Sr2FeRuO6 [Fm-3m] by r2SCAN-L → theoretical E_gap 0.00 eV
Zn2MnN3 [Cmc21, no. 36], (100) face, 14.1 Å thick by r2SCAN+rVV10 (remark: not the ground state) → theoretical E_gap 0.19 eV
Au10IrAg [P-1, no. 2] by DFT-PBEsol → theoretical E_gap 0.00 eV
silicon monotelluride (SiTe) [P-3m1, no. 164], two-dimensional structure, 1 monolayer by rVV10 → theoretical E_gap 0.21 eV [experiment: bulk SiTe (amorphous): optical gap 1.24 eV (mobility edge to mobility edge transition, pump-probe reflectivity)]
RbCsH2Cl4 [I422, no. 97], (100) face, 7.2 Å thick by hybrid DFT (HSE06) → theoretical E_gap 6.46 eV
MgBa2O3 [C2/c, no. 15], (001) face, 12.5 Å thick by WC → theoretical E_gap 2.95 eV
NbZrHf2N4 [R-3m, no. 166], (11-20) face, 7.9 Å thick by MS-B86bl → theoretical E_gap 0.00 eV
Na2Ta2Se3Te [Cm] by hybrid DFT (HSE06) → theoretical E_gap 0.87 eV
Sn2CoRhBa [P4/nmm, no. 129] by DFT-PBEsol → theoretical E_gap 0.00 eV
plutonium (Pu) [Fddd, no. 70], (010) face, 9.7 Å thick by hybrid DFT (HSE06) → theoretical E_gap 0.00 eV [experiment: bulk Pu (γ, orthorhombic, Fddd): band gap 0 eV (metallic, no gap)]
Co4Pt3Ni [Immm], (010) surface, 7.5 Å film by HISS → theoretical E_gap 0.00 eV
InTi, film, in (001) orientation,, ~10 Å thick ({10-10} of the parent hexagonal lattice), outermost In replaced by Ga by hybrid DFT (HSE06) → theoretical E_gap 0.00 eV
GaPt2Zr2 [C2/c, no. 15] by hybrid DFT (HSE06) → theoretical E_gap 0.00 eV
ScPoBr [Pmmn, no. 59] by vdW-DF-cx (remark: doubtful: the gap is so narrow that the bands may be crossed or inverted) → theoretical E_gap 0.14 eV
Ni2Si, (100) film, about 8 Å thick, with Pt for the outermost Ni by DFT (LDA) → theoretical E_gap 0.00 eV
Cd3Mg2Te5 [I-4m2, no. 119], (100) face, 6.9 Å thick by hybrid DFT (HSE06) → theoretical E_gap 2.50 eV [experiment: Cd0.6Mg0.4Te (alloy, F-43m): band gap 2.35 eV (film, 5 K)]